When LaIrSi (P213) is measured, the volume is 21.47 Å³/atom (diffraction). Within r2SCAN, LaIrSi (space group P2_13, no. 198) is found to have a volume of 22 Å³/atom.

MgTi3C2 (space group P6_3/mmc, no. 194) was studied in r2SCAN, where its volume equals 14 Å³/atom.

Experimentally, WB2 (P6/mmm) has a volume of 8.03 Å³/atom (diffraction). ReB2-type tungsten diboride (space group P6_3/mmc, no. 194) was studied in r2SCAN, where its volume equals 10 Å³/atom.

Within r2SCAN, TmRhAl (space group Pnma, no. 62) is found to have a volume of 18 Å³/atom.